{"compound": "Mg₆TeS₅", "space_group": "C2/m, no. 12", "method": "DFT-HSE06", "theoretical E_gap [eV]": 2.76}
{"compound": "Ga₂Te₅", "space_group": "I4/m, no. 87", "experiment": "Ga2Te5 (I4/m): smallest direct gap 1.36 eV (film, optical absorption corrected for scattering)", "method": "DFT-HSE06", "theoretical E_gap [eV]": 1.51}
{"compound": "Sc₄AsS₃", "space_group": "Cmmm, no. 65", "method": "DFT-r2SCAN", "theoretical E_gap [eV]": 0.00}
{"compound": "Mg₃Li₂Si₂", "space_group": "P4₂mc, no. 105", "method": "r²SCANh", "theoretical E_gap [eV]": 0.53}
{"compound": "Sc₅SiSe₄", "space_group": "I4/m, no. 87", "method": "DFT-PBEsol", "theoretical E_gap [eV]": 0.00}
{"compound": "Sc₄Ge₃", "space_group": "I4̄3d, no. 220", "method": "DFT-HSE06", "theoretical E_gap [eV]": 0.00}
{"compound": "MoTe2", "space_group": "P63/mmc", "experiment": "band gap 1.0 eV (2H, bulk, indirect)", "method": "HSE06+D3", "theoretical E_gap [eV]": 0.88}
{"compound": "Zn₄Sn₂O₁₀", "space_group": "Imm2, no. 44", "method": "DFT-HSE06", "theoretical E_gap [eV]": 2.49}
{"compound": "SnIn₅Sb₃Te", "space_group": "P1, no. 1", "method": "DFT-HSE06", "remark": "without spin-orbit coupling", "theoretical E_gap [eV]": 0.17}
{"compound": "Ti₈O₁₃", "space_group": "P1̄, no. 2", "method": "r²SCAN+U+rVV10", "theoretical E_gap [eV]": 0.65}
{"compound": "Zn3BeS4", "space_group": "R3m", "method": "HSE06+D3", "theoretical E_gap [eV]": 3.92}
{"compound": "ErRbCs₂O₃", "space_group": "C2/m, no. 12", "method": "r²SCAN+rVV10", "remark": "4f levels left out", "theoretical E_gap [eV]": 2.74}
{"compound": "Ca5Al2As6", "space_group": "Pbam", "method": "G0W0 with spin-orbit coupling", "theoretical E_gap [eV]": 1.21}
{"compound": "corundum-type Ga₂O₃", "experiment": "band gap 5.1 eV (α, corundum)", "method": "r²SCANh", "theoretical E_gap [eV]": 4.57}
{"compound": "AlGaN₂", "space_group": "P3m1, no. 156", "method": "DFT-HSE06", "theoretical E_gap [eV]": 4.05}
{"compound": "anti-Th3P4-type Bi₃Tb₄", "method": "r²SCAN+rVV10", "remark": "4f levels left out", "theoretical E_gap [eV]": 0.00}
{"compound": "Lu₂GeI₂", "space_group": "R3̄m, no. 166", "method": "DFT-HSE06", "theoretical E_gap [eV]": 0.62}
{"compound": "C₂N₂", "space_group": "Pbca, no. 61", "method": "DFT-HSE06", "theoretical E_gap [eV]": 6.23}
{"compound": "Ti₂SrO₅", "space_group": "Cmcm, no. 63", "method": "DFT-r2SCAN", "theoretical E_gap [eV]": 2.75}
{"compound": "NiLi₂O₂F", "space_group": "C2/m, no. 12", "method": "r²SCAN+U", "theoretical E_gap [eV]": 0.68}
{"compound": "baddeleyite-type TaON", "system": "start: r²SCAN", "experiment": "band gap 2.5 eV (approximate value)", "method": "GW (G0W0 from r²SCAN)", "theoretical E_gap [eV]": 3.07}
{"compound": "InBa₃", "space_group": "P6₃/m, no. 176", "method": "DFT-PBEsol", "theoretical E_gap [eV]": 0.00}
{"compound": "Zn₄Te₃Se", "space_group": "P4̄3m, no. 215", "method": "DFT-HSE06", "theoretical E_gap [eV]": 2.09}
{"compound": "Lu₅Se₄", "space_group": "R3̄m, no. 166", "method": "DFT-r2SCAN", "theoretical E_gap [eV]": 0.00}
{"compound": "ZnMgS₂", "space_group": "P4̄m2, no. 115", "method": "DD-r²SCANH with spin-orbit coupling", "theoretical E_gap [eV]": 4.63}
{"compound": "Ga4GeSb2Te", "space_group": "I-42m", "method": "G0W0 with spin-orbit coupling", "theoretical E_gap [eV]": 0.72}
{"compound": "Tc₂Cr₃InSe₈", "space_group": "R3̄m, no. 166", "method": "DFT-r2SCAN", "theoretical E_gap [eV]": 0.00}
{"compound": "CuPt-ordered Ga2AsP", "space_group": "R3m", "experiment": "GaP0.5As0.5 (alloy, F-43m): band gap 2.05 eV", "method": "DFT-HSE06", "theoretical E_gap [eV]": 1.92}
{"compound": "In2SnSe4", "space_group": "C2/m", "method": "r²SCAN+rVV10", "theoretical E_gap [eV]": 0.00}
{"compound": "CaBr₄", "space_group": "P1̄, no. 2", "method": "DFT-HSE06", "theoretical E_gap [eV]": 2.99}
{"compound": "Sr3Ac2Ge4", "space_group": "P21/c", "method": "DFT-HSE06", "theoretical E_gap [eV]": 0.68}
{"compound": "Zn₂Si₂AsP₃", "space_group": "C2, no. 5", "method": "DFT-HSE06", "theoretical E_gap [eV]": 1.89}